PrRh3B (Pm-3m): calculated and measured properties

Volume: calculated: r2SCAN meta-GGA 15.31 Å³/atom | experiment: 14.92 Å³/atom (diffraction)